Simulation summary

compound, symmetry, system, experimental value, theory, V/N [Å^3/atom]
Al5Ta3, "Pmmm, No. 47", -, -, DFT-r2SCAN, 16
GaIrCa2N, "P4/mmm, No. 123", -, -, HSE12+SOC, 19
BiZn4CsAs2, "P4/mmm, No. 123", [001] axis strained uniaxially by +1%, -, DFT-r2SCAN, 26
Si5C2Ge2Sn, "R3m, No. 160", -, -, DFT-HSE06, 17
Pb2Si3C4Ge, "R3m, No. 160", at 6 GPa, -, PET-OMat-S (machine-learned potential), 15
SnPb3S4, "R-3m, No. 166", "(0001) biaxial strain, ε = +1.2%", -, SevenNet-0 (machine-learned potential), 27
Sb2O5, "C2/c, No. 15", -, volume 11.37 Å³/atom (diffraction), r2SCAN+D3(BJ)-ATM, 11
AgAlS2, P3m1, -, volume 18.14 Å³/atom (diffraction), DFT-PBEsol, 18